Computed values

MoW₇Te₁₆ in P-6m2, temperature: 300
functional: Boltzmann equation in r2SCAN+rVV10
remark: relaxed again to a c axis 6% shorter than its try's
Tr(κ_L)/3 at 300 K from DFT (r2SCAN) and the Boltzmann transport equation: 16.52 W m⁻¹ K⁻¹
smallest principal value of the lattice thermal conductivity tensor at 300 K from the Boltzmann transport equation with r²SCAN: 2.48 W m⁻¹ K⁻¹
κ_L,max/κ_L,min at 300 K (r2SCAN, BTE): 9.49
mean relative spectral width of the phonon modes at 300 K from Boltzmann transport theory at the r²SCAN level: 0.34 %

Cu₄SrBaO₈ in Cmmm, temperature: 300
functional: Boltzmann equation in r2SCAN
Tr(κ_L)/3 at 300 K from DFT (r2SCAN) and the Boltzmann transport equation: 11.55 W m⁻¹ K⁻¹
lattice thermal conductivity along the least conductive direction at 300 K (r2SCAN): 3.04 W m⁻¹ K⁻¹
κ_ph anisotropy (most conductive over least conductive direction) at T = 300 K in r2SCAN: 8.9
mean relative phonon linewidth at 300 K (r2SCAN): 1.6 %
coherence fraction κ_C/(κ_P + κ_C) at 300 K from r2SCAN BTE calculations: 3.86 %

zircon-type YAsO₄, temperature: 300
functional: Boltzmann equation in r2SCAN
Tr(κ_L)/3 at 300 K from DFT (r2SCAN) and the Boltzmann transport equation: 13.31 W m⁻¹ K⁻¹
smallest principal value of the lattice thermal conductivity tensor at 300 K from the Boltzmann transport equation with r²SCAN: 11.05 W m⁻¹ K⁻¹
κ_L,max/κ_L,min at 300 K (r2SCAN, BTE): 1.61
mean relative spectral width of the phonon modes at 300 K from Boltzmann transport theory at the r²SCAN level: 1.23 %
coherence fraction κ_C/(κ_P + κ_C) at 300 K from r2SCAN BTE calculations: 3.32 %

SnGe4Te5 in R3m, temperature: 300
functional: Boltzmann equation in r2SCAN+rVV10
Tr(κ_L)/3 at 300 K from DFT (r2SCAN) and the Boltzmann transport equation: 2.14 W m⁻¹ K⁻¹
smallest principal value of the lattice thermal conductivity tensor at 300 K from the Boltzmann transport equation with r²SCAN: 1.36 W m⁻¹ K⁻¹
κ_L,max/κ_L,min at 300 K (r2SCAN, BTE): 1.86
mean relative spectral width of the phonon modes at 300 K from Boltzmann transport theory at the r²SCAN level: 2.04 %
coherence fraction κ_C/(κ_P + κ_C) at 300 K from r2SCAN BTE calculations: 11.76 %

spinel Ga₂ZnO₄ in Fd-3m, temperature: 300
functional: Boltzmann equation in r2SCAN
Tr(κ_L)/3 at 300 K from DFT (r2SCAN) and the Boltzmann transport equation: 23.80 W m⁻¹ K⁻¹
lattice thermal conductivity along the least conductive direction at 300 K (r2SCAN): 23.8 W m⁻¹ K⁻¹
κ_L,max/κ_L,min at 300 K (r2SCAN, BTE): 1.00
mean relative spectral width of the phonon modes at 300 K from Boltzmann transport theory at the r²SCAN level: 1.55 %
coherence fraction κ_C/(κ_P + κ_C) at 300 K from r2SCAN BTE calculations: 3.29 %
expt.: thermal conductivity 22.9 W/(m K) (single crystal, 295 K, 2-omega method)

CdHgS₂ in I-42d, temperature: 300
functional: Boltzmann equation in r2SCAN+rVV10
Tr(κ_L)/3 at 300 K from DFT (r2SCAN) and the Boltzmann transport equation: 0.68 W m⁻¹ K⁻¹
smallest principal value of the lattice thermal conductivity tensor at 300 K from the Boltzmann transport equation with r²SCAN: 0.66 W m⁻¹ K⁻¹
κ_L,max/κ_L,min at 300 K (r2SCAN, BTE): 1.09
average frequency-normalised phonon broadening at 300 K from r2SCAN including dispersion interactions: 5.4 %
coherence fraction κ_C/(κ_P + κ_C) at 300 K from r2SCAN BTE calculations: 20.88 %

Re₂PS₄I₂ in P-1, temperature: 300
functional: Boltzmann equation in r2SCAN+rVV10
Tr(κ_L)/3 at 300 K from DFT (r2SCAN) and the Boltzmann transport equation: 3.08 W m⁻¹ K⁻¹
average frequency-normalised phonon broadening at 300 K from r2SCAN including dispersion interactions: 5.1 %
coherence fraction κ_C/(κ_P + κ_C) at 300 K from r2SCAN BTE calculations: 6.00 %

ZnAl4P4S in R3m, temperature: 300, grain: 20
functional: Boltzmann equation in r2SCAN
Tr(κ_L)/3 at 300 K from DFT (r2SCAN) and the Boltzmann transport equation: 23.85 W m⁻¹ K⁻¹
smallest principal value of the lattice thermal conductivity tensor at 300 K from the Boltzmann transport equation with r²SCAN: 13.14 W m⁻¹ K⁻¹
κ_L,max/κ_L,min at 300 K (r2SCAN, BTE): 2.22
mean relative spectral width of the phonon modes at 300 K from Boltzmann transport theory at the r²SCAN level: 0.60 %
coherence fraction κ_C/(κ_P + κ_C) at 300 K from r2SCAN BTE calculations: 0.67 %
isotropically averaged lattice contribution to the thermal conductivity for a crystallite size of 20 nm at 300 K (DFT, r2SCAN): 6.1 W m⁻¹ K⁻¹

Mg3Bi2 in I-42d, temperature: 300
functional: Boltzmann equation in r2SCAN
Tr(κ_L)/3 at 300 K from DFT (r2SCAN) and the Boltzmann transport equation: 2.06 W m⁻¹ K⁻¹
smallest principal value of the lattice thermal conductivity tensor at 300 K from the Boltzmann transport equation with r²SCAN: 1.79 W m⁻¹ K⁻¹
κ_L,max/κ_L,min at 300 K (r2SCAN, BTE): 1.22
mean relative spectral width of the phonon modes at 300 K from Boltzmann transport theory at the r²SCAN level: 1.86 %
coherence fraction κ_C/(κ_P + κ_C) at 300 K from r2SCAN BTE calculations: 6.03 %
expt.: Mg3Bi2 (P-3m1): thermal conductivity 1.59 W/(m K) (in the basal plane, 295 K, less the electrons' part, PPMS thermal transport)

GaRbO₂ in Pbca, temperature: 300
functional: Boltzmann equation in r2SCAN+rVV10
Tr(κ_L)/3 at 300 K from DFT (r2SCAN) and the Boltzmann transport equation: 1.29 W m⁻¹ K⁻¹
average frequency-normalised phonon broadening at 300 K from r2SCAN including dispersion interactions: 4.8 %
wave-like tunneling fraction of the lattice thermal conductivity at 300 K from r2SCAN with van der Waals corrections: 49 %

WScO₄ in C2/m, temperature: 300
functional: Boltzmann equation in r2SCAN
Tr(κ_L)/3 at 300 K from DFT (r2SCAN) and the Boltzmann transport equation: 14.16 W m⁻¹ K⁻¹
lattice thermal conductivity along the least conductive direction at 300 K (r2SCAN): 7.85 W m⁻¹ K⁻¹
κ_ph anisotropy (most conductive over least conductive direction) at T = 300 K in r2SCAN: 2.8
mean relative phonon linewidth at 300 K (r2SCAN): 1.6 %
coherence fraction κ_C/(κ_P + κ_C) at 300 K from r2SCAN BTE calculations: 3.83 %

Sn₂Ir₄CaSb₁₀ in P1, temperature: 300
functional: Boltzmann equation in r2SCAN+rVV10
Tr(κ_L)/3 at 300 K from DFT (r2SCAN) and the Boltzmann transport equation: 1.29 W m⁻¹ K⁻¹
smallest principal value of the lattice thermal conductivity tensor at 300 K from the Boltzmann transport equation with r²SCAN: 1.16 W m⁻¹ K⁻¹
κ_L,max/κ_L,min at 300 K (r2SCAN, BTE): 1.24
mean relative spectral width of the phonon modes at 300 K from Boltzmann transport theory at the r²SCAN level: 2.46 %
coherence fraction κ_C/(κ_P + κ_C) at 300 K from r2SCAN BTE calculations: 16.80 %